Computed values

Compound & Symmetry & Functional & Remark & Result & expt. \\
\hline
MgPb2ZnS4 & I-4 & PET-OMat-S (machine-learned potential) & doubtful: it relaxed to a cell whose proportions differ from the given one's by over 8% & lowest q = 0 optical phonon frequency ν$_{opt}$ (minus sign if imaginary) 38.83 cm-1 & - \\
CsRbWO4 & I-4 & DFT (PBEsol) & - & lowest q = 0 optical phonon frequency ν$_{opt}$ (minus sign if imaginary) 37.36 cm-1; mean electronic dielectric constant ε$_∞$ 2.161; long-wavelength index of refraction (isotropic average) 1.470; optical anisotropy Δn (n$_e$ − n$_o$) 0.003 & - \\
MgScPt4Si2 & Amm2 & PET-OMAD-S (machine-learned potential) & - & lowest q = 0 optical phonon frequency ν$_{opt}$ (minus sign if imaginary) 69.37 cm-1 & - \\
AgNi$_2$IO$_6$ & R3 & DFT (PBEsol) & not the ground state & lowest q = 0 optical phonon frequency ν$_{opt}$ (minus sign if imaginary) 87.70 cm-1 & - \\
HfV$_2$NiSi$_4$ & Pm & MACE-MPA-0 (machine-learned potential) & - & lowest q = 0 optical phonon frequency ν$_{opt}$ (minus sign if imaginary) 93.65 cm-1 & - \\
V6SnPb & Pm-3 & HSE06 hybrid DFT & - & lowest q = 0 optical phonon frequency ν$_{opt}$ (minus sign if imaginary) 78.37 cm-1 & - \\
LaPt$_4$CuGa$_2$ & C2/m & SevenNet-l3i5 (machine-learned potential) & - & lowest q = 0 optical phonon frequency ν$_{opt}$ (minus sign if imaginary) 45.51 cm-1 & - \\
YLuCu2In4 & Amm2 & MACE-MPA-0 (machine-learned potential) & - & lowest q = 0 optical phonon frequency ν$_{opt}$ (minus sign if imaginary) 55.23 cm-1 & - \\
SbScO$_3$ & R3m & MACE-MPA-0 (machine-learned potential) & - & lowest q = 0 optical phonon frequency ν$_{opt}$ (minus sign if imaginary) 182.6 cm-1 & - \\
LiRuC$_2$O$_6$ & R-3 & HSE06 hybrid DFT & - & lowest q = 0 optical phonon frequency ν$_{opt}$ (minus sign if imaginary) 219.6 cm-1 & - \\
CaMnF$_6$ & P312 & PBEsol+U & - & lowest q = 0 optical phonon frequency ν$_{opt}$ (minus sign if imaginary) 68.62 cm-1 & - \\
ZrTa$_3$Si$_2$C$_6$ & P3m1 & PET-OMAD-S (machine-learned potential) & - & lowest q = 0 optical phonon frequency ν$_{opt}$ (minus sign if imaginary) 50.50 cm-1 & - \\
FeCo$_3$Ni$_4$ & Immm & EAM (force field) & - & lowest q = 0 optical phonon frequency ν$_{opt}$ (minus sign if imaginary) 150.3 cm-1 & - \\
Fe8GaGe2 & Immm & PET-OMat-S (machine-learned potential) & doubtful: it relaxed to a cell whose proportions differ from the given one's by over 8% & lowest q = 0 optical phonon frequency ν$_{opt}$ (minus sign if imaginary) 92.31 cm-1 & - \\
MgSc$_2$HfN$_4$ & P2/m & PET-MAD-S 1.6 (machine-learned potential) & - & lowest q = 0 optical phonon frequency ν$_{opt}$ (minus sign if imaginary) 142.2 cm-1 & - \\
Ag$_2$CuAl$_2$ & I4/mmm & SevenNet-0 (machine-learned potential) & - & lowest q = 0 optical phonon frequency ν$_{opt}$ (minus sign if imaginary) 71.72 cm-1 & - \\
Mg$_2$HfPO$_6$ & R3 & SevenNet-0 (machine-learned potential) & - & lowest q = 0 optical phonon frequency ν$_{opt}$ (minus sign if imaginary) 123.5 cm-1 & - \\
ordered Cd$_{0.5}$Zn$_{0.5}$Se & P3m1 & DFT (PBEsol) & - & lowest q = 0 optical phonon frequency ν$_{opt}$ (minus sign if imaginary) 38.91 cm-1 & - \\
SrMoAsO$_2$ & P4/mmm & PET-OMAD-S (machine-learned potential) & - & lowest q = 0 optical phonon frequency ν$_{opt}$ (minus sign if imaginary) -108.4 cm-1 & - \\
Mg$_3$La$_3$Pt$_2$Pd & P-62m & PET-OMat-S (machine-learned potential) & - & lowest q = 0 optical phonon frequency ν$_{opt}$ (minus sign if imaginary) 65.74 cm-1 & - \\
MgLaLuO4 & Aem2 & SevenNet-l3i5+D3(BJ) (machine-learned potential) & - & lowest q = 0 optical phonon frequency ν$_{opt}$ (minus sign if imaginary) -149.0 cm-1 & - \\
KPH & P1 & DFT (PBEsol) & - & lowest q = 0 optical phonon frequency ν$_{opt}$ (minus sign if imaginary) 94.76 cm-1 & - \\
MoRuCoAl & Pmmm & DFT (PBEsol) & - & lowest q = 0 optical phonon frequency ν$_{opt}$ (minus sign if imaginary) 118.0 cm-1 & - \\
Fe3CoNi8 & C2/m & MACE-MPA-0 (machine-learned potential) & - & lowest q = 0 optical phonon frequency ν$_{opt}$ (minus sign if imaginary) 128.1 cm-1 & - \\
L12 AgCu$_3$ & - & DFT (PBEsol) & - & lowest q = 0 optical phonon frequency ν$_{opt}$ (minus sign if imaginary) 132.1 cm-1 & - \\
ScTiP2 & R-3m & N12 & - & lowest q = 0 optical phonon frequency ν$_{opt}$ (minus sign if imaginary) 227.8 cm-1 & - \\
Ti$_2$TaNbNi$_2$Si$_{10}$ & I4/mmm & DFT (PBEsol) & - & lowest q = 0 optical phonon frequency ν$_{opt}$ (minus sign if imaginary) -119.4 cm-1 & - \\
SrAlBr$_6$ & Fm-3m & AM05 & - & lowest q = 0 optical phonon frequency ν$_{opt}$ (minus sign if imaginary) -29.61 cm-1 & - \\
TaRu6Al5 & Cmmm & MACE-MPA-0 (machine-learned potential) & - & lowest q = 0 optical phonon frequency ν$_{opt}$ (minus sign if imaginary) 113.0 cm-1 & - \\
KCu$_2$PSe$_4$ & I222 & DFT (PBEsol) & - & lowest q = 0 optical phonon frequency ν$_{opt}$ (minus sign if imaginary) -45.98 cm-1 & - \\
Mn$_2$IrCo$_2$PtAl$_2$ & Imma & SevenNet-l3i5 (machine-learned potential) & - & lowest q = 0 optical phonon frequency ν$_{opt}$ (minus sign if imaginary) 57.06 cm-1 & - \\
alpha-LiIO$_3$ & - & DFT (PBEsol) & - & lowest q = 0 optical phonon frequency ν$_{opt}$ (minus sign if imaginary) 111.8 cm-1; mean electronic dielectric constant ε$_∞$ 4.080; long-wavelength index of refraction (isotropic average) 2.020; optical anisotropy Δn (n$_e$ − n$_o$) -0.132 & electronic permittivity 3.06 (along c, measured optical dielectric tensor), refractive index 1.883 (hexagonal, at 633 nm), size of the birefringence 0.15 (α, single crystal, approximate, no - ne) \\